| compound | space group | case | experiment | theory | remark | result |
|---|---|---|---|---|---|---|
| rhombohedral AlBN2 | R3m, no. 160 | at 5 GPa | - | LDA | - | average electronic part of the relative permittivity 4.798; static refractive index n(0) averaged over directions 2.190; birefringence Δn (n_e − n_o) -0.006 |
| GeSiO4 | C2 | - | - | PBE0 | - | calculated bandgap energy 6.65 eV |
| tetragonal SrTiO3 | P4mm, no. 99 | - | SrTiO3 (Pm-3m): density = 5.11 g/cm³ (theoretical full density) | PBEsol | - | cell length a 3.890 Å; lattice parameter c 3.905 Å; crystallographic density D_x 5.157 g/cm^3; mean NN distance 2.074 Å; shortest Ti–X distance (X any atom) 1.883 Å |
| trigonal AuCrTe2 | P-3m1, no. 164 | - | - | PBE | - | formation energy -0.04 eV/atom |
| Ga3P2As | Imm2 | - | - | PBEsol | - | formation energy -0.37 eV/atom |
| trigonal LiGaS2 | P3m1, no. 156 | - | - | LDA | - | lowest zone-centre optic mode frequency (negative when imaginary) 75.70 cm^-1 |
| cubic FeAl | Pm-3m, no. 221 | +1% biaxial strain in the (110) plane | unstrained FeAl (Pm-3m): band gap = 0 eV (metallic, no gap) | PBEsol | - | calculated bandgap energy 0.00 eV |
| cubic ordered Ba0.75Sr0.25O | Pm-3m, no. 221 | - | - | PBE | - | electron effective mass 0.52 m_e |
| hexagonal CdTe | P63/mmc, no. 194 | on the lattice of MnTe | unstrained CdTe (zinc blende, F-43m): band gap = 1.5 eV | HSE06 | - | calculated bandgap energy 0.00 eV |
| monoclinic Hf3Ti2WN6 | Pm, no. 6 | - | - | LDA | - | N(E) within ~0.4 eV of E_F 0.368 states/eV per atom |
| rhombohedral ordered Mg0.25Zn0.75S0.75Se0.25 | R3m, no. 160 | +1.5% uniaxial strain along [1-100] | - | PBEsol | - | cell length a 3.925 Å; lattice parameter c 38.06 Å; crystallographic density D_x 3.922 g/cm^3; mean NN distance 2.354 Å; d_min(Se–first shell) 2.415 Å; maximum distance from Se to its first-shell neighbors 2.439 Å |
| monoclinic ScInGa2O6 | Cm, no. 8 | - | - | GW (G0W0 from PBE) | - | calculated minimum vertical band gap 3.323 eV |
| monoclinic ordered Zn0.5Hg0.5Se0.25Te0.75 | Pm, no. 6 | - | - | Stillinger-Weber (force field) | - | polycrystalline shear modulus in the Voigt-Reuss-Hill approximation 19.32 GPa; VRH-averaged elastic modulus E 51.55 GPa |
| ZB InP | - | - | electron mass = 0.077 m_e (conductivity) | RPBE | - | electron effective mass 0.05 m_e |
| rhombohedral KLaO2 | R-3m, no. 166 | +2.4% biaxial strain in the (10-10) plane | unstrained KLaO2 (R-3m): volume = 18.49 Å³/atom (diffraction) | PBE | - | atomic volume 19.7 Å3/atom |
| monoclinic ZrPbGeSiO8 | P2, no. 3 | - | - | PBEsol | - | electron effective mass 0.36 m_e |
| cubic PdTe2 | Pa-3, no. 205 | - | PdTe2 (trigonal layered CdI2-type, P-3m1): bulk modulus = 62.9 GPa (powder, 300 K, high-pressure XRD) | MACE-MPA-0 (machine-learned potential) | - | bulk modulus B_0 57 GPa |
| monoclinic NaScZn4P4 | P2/m, no. 10 | - | - | PET-OMat-S (machine-learned potential) | - | formation energy -0.54 eV/atom |
| monoclinic Ga2AlAs3 | Cm, no. 8 | Cm order with 50% unlike pairs | - | GFN1-xTB (tight binding) | - | energy relative to the Cm ordering with 44% unlike pairs -2.004 meV/atom |
| MgCdZn2Si2O8 | C2 | -1.5% biaxial strain in the (010) plane | - | PBE0@PBE | - | calculated bandgap energy 5.14 eV |
| tetragonal Na2NiO2 | I4/mmm, no. 139 | - | - | PBE | - | net spin moment 0.40 μB per atom |
| Cs2LaTa2O8 | P4/mmm | - | - | r2SCAN | doubtful: it includes the strain energy of another functional's geometry | formation energy -2.80 eV/atom |
| trigonal BaAlGeH | P3m1, no. 156 | -2.25% uniaxial strain along [0001], other dimensions held | - | CHGNet 0.3.0 (machine-learned potential) | - | E_strain 1.426 meV/atom; uniaxial stress (tension positive) -0.933 GPa |
| tetragonal HgSn4S2Te3 | I4mm, no. 107 | at 1 GPa | - | r2SCAN | - | N(E) within ~0.2 eV of E_F 0.263 states/eV per atom |